Simulation summary

Calculations on InB2AsSb2 (P3m1) with PBEsol (remark: without LO-TO splitting) yield a top optical phonon of 616 cm⁻¹.
Calculations on tetragonal Ga2AlBP4 (P-42m) (in the unit cell of Ga2AlBAs4) with r2SCAN (remark: without LO-TO splitting) yield a top optical phonon of 489 cm⁻¹.
Calculations on monoclinic ordered CrIn0.5Ga0.5O3 (Pm) (in the unit cell of Mo2InGaO6) with PBEsol (remark: doubtful: the cells may differ in a second way, such as a distortion that only some of them made, so their differences needn't come from the stated change; without LO-TO splitting) yield a top optical phonon of 665 cm⁻¹.
With PET-MAD-S 1.6 (machine-learned potential), we obtain for cubic lead hexafluorozirconate (Fm-3m) (remark: without LO-TO splitting) a top optical phonon of 606 cm⁻¹.
With MACE-MPA-0 (machine-learned potential), we obtain for rhombohedral Ta2CoAl3 (R-3m) (remark: without LO-TO splitting) a top optical phonon of 456 cm⁻¹.
With HISS, we obtain for orthorhombic PtRhCu2 (Cmmm) (remark: without LO-TO splitting) a top optical phonon of 248 cm⁻¹.
Calculations on orthorhombic MoCo2 (Immm) with r2SCAN (remark: without LO-TO splitting) yield a top optical phonon of 252 cm⁻¹.
Calculations on tetragonal Ti4Fe (I4/m) ((001) plane strained biaxially by +1.6%) with HSE06 (remark: without LO-TO splitting) yield a top optical phonon of 295 cm⁻¹.
With PET-OMat-S (machine-learned potential), we obtain for Hf2RuZn (P4/mmm) (remark: without LO-TO splitting) a top optical phonon of 171 cm⁻¹.
With r2SCAN, we obtain for trigonal In3Ga3P5As (P3m1) (remark: without LO-TO splitting) a top optical phonon of 375 cm⁻¹.
With rVV10, we obtain for orthorhombic ordered Zr1.5Ti1.5Te2 (Amm2) (under uniaxial strain of +2% in the [100] direction, other dimensions fixed) (remark: without LO-TO splitting) a top optical phonon of 232 cm⁻¹.
Calculations on cubic MgTiRhTl (F-43m) with LDA (remark: without LO-TO splitting) yield a top optical phonon of 302 cm⁻¹.
Calculations on tetragonal MgLiCuSnS4 (I-4) with HSE06 (remark: without LO-TO splitting) yield a top optical phonon of 375 cm⁻¹.
Calculations on tetragonal ordered SrScIn0.75Ga0.25 (I4mm) (uniaxial strain ε = +1% along [110]) with r2SCAN (remark: without LO-TO splitting) yield a top optical phonon of 231 cm⁻¹.
Calculations on trigonal ordered Cd0.75Mg0.25Se0.75Te0.25 (P3m1) with PBEsol (remark: without LO-TO splitting) yield a top optical phonon of 302 cm⁻¹.
With r2SCAN, we obtain for orthorhombic Ti2VSi3 (Amm2) (remark: without LO-TO splitting) a top optical phonon of 416 cm⁻¹.
With PBEsol, we obtain for cubic MgY3N (Pm-3m) ((001) plane strained biaxially by -1.5%) (remark: without LO-TO splitting) a top optical phonon of 381 cm⁻¹.
With optPBE-vdW, we obtain for Cu2CdSnSSe3 (Cm) (+3% uniaxial strain along [010]) (remark: without LO-TO splitting) a top optical phonon of 282 cm⁻¹.
Calculations on trigonal ZrHfNbN3 (P3m1) ((0001) plane strained biaxially by -0.75%) with HSE06 (remark: without LO-TO splitting) yield a top optical phonon of 561 cm⁻¹.
Calculations on tetragonal PdZr2 (I4/mcm) with r2SCAN (remark: without LO-TO splitting) yield a top optical phonon of 229 cm⁻¹.
With BEEF-vdW, we obtain for monoclinic ScSBr (C2/m) (remark: without LO-TO splitting) a top optical phonon of 325 cm⁻¹.
Calculations on orthorhombic BaPb3S4 (Cmmm) (uniaxial strain ε = +0.8% along [010]) with r2SCAN (remark: without LO-TO splitting) yield a top optical phonon of 250 cm⁻¹.
Calculations on Mg2CuAlSe4 (I-42m) (+3% biaxial strain in the (100) plane) with SOGGA (remark: without LO-TO splitting) yield a top optical phonon of 344 cm⁻¹.
Calculations on triclinic In5SnSb3Te (P1) (uniaxial strain ε = -1.2% along [010]) with PET-OMat-S (machine-learned potential) (remark: without LO-TO splitting) yield a top optical phonon of 175 cm⁻¹.
With r2SCAN, we obtain for hexagonal Hf6PtAl2 (P-62m) (external pressure of 2 GPa) (remark: without LO-TO splitting) a top optical phonon of 326 cm⁻¹.
With SevenNet-l3i5 (machine-learned potential), we obtain for Ga7P2As2Sb3 (R3m) (remark: without LO-TO splitting) a top optical phonon of 325 cm⁻¹.
With SevenNet-0 (machine-learned potential), we obtain for tetragonal ScRhNi2 (P4/mmm) (remark: without LO-TO splitting) a top optical phonon of 230 cm⁻¹.
Calculations on Zr2TaNbGe2 (Immm) with HISS (remark: without LO-TO splitting) yield a top optical phonon of 284 cm⁻¹.
With PBEsol, we obtain for Ga4CO4 (I-4) (+0.5% uniaxial strain along [110]) (remark: without LO-TO splitting) a top optical phonon of 757 cm⁻¹.
Calculations on tetragonal MnCo2Ga3 (P4/mmm) ((110) in-plane biaxial strain of -3.6%, no out-of-plane cell relaxation) with PBEsol (remark: without LO-TO splitting) yield a top optical phonon of 308 cm⁻¹.
Calculations on rhombohedral PbSnTe2 (R3m) (uniaxial strain ε = +1.2% along [1-100]) with LDA (remark: without LO-TO splitting) yield a top optical phonon of 139 cm⁻¹. Measurements on unstrained Pb0.5Sn0.5Te (alloy, cubic rocksalt, Fm-3m) find a highest zone-centre phonon of 41.13 cm⁻¹ (300 K, inelastic neutron scattering).
Calculations on rhombohedral ordered Ga0.5Al1.5PBi (R3m) with LDA (remark: without LO-TO splitting) yield a top optical phonon of 426 cm⁻¹.